Computed values

Crystal  Symmetry  Case  Functional  Remark  Maximum zone-center phonon frequency (no LO-TO splitting) [cm-1]  observed
Co2NiCu  Imm2  -  EAM (force field)  without LO-TO splitting  309  -
ordered Cd0.5Zn0.5S  P3m1  -1.5% biaxial strain in the (0001) plane  DFT-PBE  without LO-TO splitting  328  -
LiRhSc2  Fm-3m  -  DFT (LDA)  without LO-TO splitting  411  -
KLiTa2S6  R3  -  MACE-MPA-0 (machine-learned potential)  without LO-TO splitting  463  -
La2Ag4CaCd  P4/mmm  -  DFT-PBE  without LO-TO splitting  167  -
In2YAlN4  P3m1  -  DFT-PBE  without LO-TO splitting  738  -
ordered Si0.5Ge0.5  P-6m2  -1.5% biaxial strain in the (10-10) plane  DFT-r2SCAN  without LO-TO splitting  489  Si0.5Ge0.5 (diamond-type random alloy, Fd-3m): highest zone-centre phonon 490 cm⁻¹ (film, 300 K, Raman scattering)
CaZrO2I2  P4mm  -  PBE+D3(BJ)  without LO-TO splitting  520  -
Y2GaP3  P-6m2  -  PET-OMat-S (machine-learned potential)  without LO-TO splitting  287  -
Ge11Si3  Cm  -  PET-OMAD-S (machine-learned potential)  without LO-TO splitting  389  -
Zn5C2Te  P-62m  -3% biaxial strain in the (0001) plane  MACE-MPA-0+D3(BJ) (machine-learned potential)  without LO-TO splitting  569  -
Zn3As2  P4_2/nmc  -  PET-OMat-S (machine-learned potential)  without LO-TO splitting  237  Zn3As2 (P42/nmc): highest zone-centre phonon 252.1 cm⁻¹ (film, Raman)